DFT results

| Crystal | Space group | lab value | Functional | Elastic constant C33 [GPa] | Elastic constant C44 [GPa] | Elastic constant C66 [GPa] |
|---|---|---|---|---|---|---|
| NbN | Fm3̄m | C44 = 117 GPa (295 K, neutron scattering) | SCAN | 716 | 75.4 | 75.4 |